| Crystal | Space group | Case | Functional | Total magnetic moment per atom [Bohr magnetons per atom] | measured |
|---|---|---|---|---|---|
| Mn2CoSn | F-43m | +2.4% uniaxial strain along [111] | optB88-vdW | 1.88 | unstrained Mn2CoSn (F-43m): saturation moment per atom 0.745 μB (polycrystal, 5 K, SQUID) |